r²SCAN gives orthorhombic Cu2GeSe3 (Imm2) an electronic density of states near the Fermi level (within about 0.2 eV) of 0.124 states/eV per atom.

GGA-PBE predicts that a neutral Ga vacancy in GaAlNAs (R3m) (supercell size: 28 atoms) has a maximum change in position of a host atom of 0.453 Å.

optB86b-vdW predicts that the (001) surface of TaW2 (Fmmm) (13.6 Å film) has a vacuum work function of 5.01 eV.

r²SCAN gives a neutral W vacancy (3-fold site) in Ti$_3$W$_3$Al$_2$C$_4$ (P$\bar{3}$m1) (supercell size: 48 atoms) an electronic density of states near the Fermi level (within about 0.4 eV) of 0.317 states/eV per atom.

r²SCAN gives a (100) slab of β-CsCrCl$_3$ (18.6 Å thick layer) (remark: not the ground state) an electron affinity of 2.75 eV.

LDA gives ordered Sc$_{0.5}$Al$_{0.5}$N (P4/mmm) a calculated lowest direct bandgap of 0.547 eV.

GGA-PBEsol gives a B atom occupying a Si lattice site (site 1 of 7) in ordered Ge$_{0.125}$Si$_{0.875}$ (Pm) (site fraction 1/28) an energy of substitution of 0.63 eV.

r²SCAN gives a neutral Br-on-C antisite in YCBr (C2/m) (24-atom cell, from the pure elements) (remark: doubtful: it includes the strain energy of another functional's geometry) a formation energy E$_f$ of 3.12 eV.

optB88-vdW predicts that Pt substituting for Ru in RuGe (Pm-3m) (1 in 16) has a net spin magnetization integrated over the cell of 0.003 μ_B and a maximum site-projected spin moment of 0.001 μ_B.

GGA-PBE gives a (100) slab of rutile VO$_2$ (P4$_2$/mnm) (11.5 Å thick layer) an electronic density of states near the Fermi level (within about 0.2 eV) of 0.457 states/eV per atom, a degree of spin polarisation around E$_F$ of 96.33 % and a maximum site-projected spin moment of 1.301 μ_B.

PET-OMat-S (machine-learned potential) predicts that ordered In$_{0.8}$Al$_{0.2}$P (R3m) has a G$_H$ of 33.45 GPa, a Young's modulus E in the Hill approximation of 85.08 GPa, an elastic constant C$_{11}$ of 112.3 GPa, an elastic constant C$_{12}$ of 40.09 GPa, an elastic constant C$_{13}$ of 32.34 GPa and an elastic constant C$_{33}$ of 125.0 GPa.

MACE-MPA-0 (machine-learned potential) gives a neutral Si vacancy in GeSi$_2$O$_6$ (C2) (vs. pure elements, 36 atoms/cell) a formation energy E$_f$ of 15.49 eV.

r²SCAN predicts that a (010) slab of TcO$_2$ (P2$_1$/c) (9.5 Å thick layer) (remark: doubtful: it includes the strain energy of another functional's geometry) has a surface energy of 1.85 J/m2.

GGA-PBEsol gives tetragonal GeS$_2$ (I$\bar{4}$2d) an E$_f$ of -0.34 eV per atom. In experiments on GeS2 (P21/c), the formation enthalpy is -125 kJ/mol (at 298 K, by fluorine bomb calorimetry).

GGA-PBEsol gives ordered Cd$_{0.25}$Zn$_{0.75}$O (Cm) (remark: doubtful: the gap is so narrow that the bands may be inverted) a m$_e$* of 0.07 m_0.

PBE+D4 gives ordered In$_{0.5}$Ga$_{0.5}$S$_{0.5}$Se$_{0.5}$ (R3m) a m$_e$* of 0.13 m_0.

HSE06@PBE predicts that a sheet of In$_2$Te$_5$ (Cmc2$_1$) (layer count 1) has a calculated bandgap of 1.65 eV.

PET-OMat-S (machine-learned potential) gives a (110) slab of sphalerite ZnSe (16.2 Å thick layer) a surface energy of 0.31 J/m2. Experimentally, it has a surface energy of 0.6 J/m² ((110) face, fracture energy, fracture experiments).

GGA-PBE predicts that MgZn$_5$S$_6$ (P31m) has a calculated bandgap of 2.43 eV.

MS2 gives a Zn atom occupying an Al lattice site in MoAlSi (P3$_2$12) (site fraction 1/9) (remark: doubtful: it includes the strain energy of another functional's geometry) an energy of substitution of 0.98 eV.

GGA-PBEsol predicts that a (100) slab of Hf$_4$N$_3$ (I4/mmm) (9.0 Å thick layer) has a surface energy of 1.79 J/m2.

GGA-PBEsol gives a neutral Cu interstitial in Ge$_7$C (P$\bar{4}$3m) (supercell size: 32 atoms) (remark: doubtful) an electronic density of states near the Fermi level (within about 0.4 eV) of 0.179 states/eV per atom.

GGA-PBE gives a neutral Li interstitial in MgCdSn2O6 (R3) (40-atom cell, from the pure elements) a formation energy E$_f$ of -0.58 eV.

GGA-PBE gives ordered Ge$_{0.25}$Si$_{0.75}$ (P3m1) a cell length a of 3.896 Å, a c of 6.436 Å, a density ρ of 3.079 g cm⁻³, a mean distance to the closest neighbouring atom of 2.386 Å and a minimum interatomic distance excluding H atoms of 2.380 Å.